First-principles data

Formula; Space group; System; Theory; Remark; Calculated bandgap [eV]; experimental value
Ag₂CdSiSe₃Te; #8; at a pressure of 1.5 GPa; r2SCAN0; -; 2.13; -
V₂Mo₂Se₃Te₅; #8; at a pressure of 8 GPa; rev-vdW-DF2; -; 0.00; -
hexagonal InGaO3; P63/mmc; -; GW (G0W0@r2SCAN); -; 3.37; InGaO3 (β-Ga2O3 type, C2/m): band gap 3.3 eV (approximate)
TaMoNiAl; #216; -; DFT (LDA); -; 0.00; -
CBrN; Pmmn; -; evGW@r2SCAN; -; 9.69; -
FeAlSi₂; #63; -; DFT-HSE06; -; 0.00; -
YCoGe; #194; -; PBEsol+SOC; -; 0.00; YCoGe (Pnma): band gap 0 eV (a metal, no gap)
PtTl₂F₆; #164; +3% uniaxial deformation along [1-100]; DFT-HSE06; -; 3.86; -
TiAs₂O₆F₂; #164; in the unit cell of TiP₂O₆F₂; HSE06+D3; -; 4.56; -
Sn3HgS4; P-43m; -; DFT-HSE06; doubtful: so small a gap may close between the k-points; 0.06; -
Mg3TaS4; Cmmm; -; DFT-HSE06; -; 0.00; -
NaAu3HfTe4; P-43m; -; DFT-HSE06; -; 1.35; -